## ScAl3C3 (P63/mmc)
PET-OMat-S (machine-learned potential) results
V/N: 12 Å³ per atom
experiment: volume = 11.68 Å³/atom (diffraction)

## rhombohedral Al7Mg (R-3m)
LDA results
V/N: 16 Å³ per atom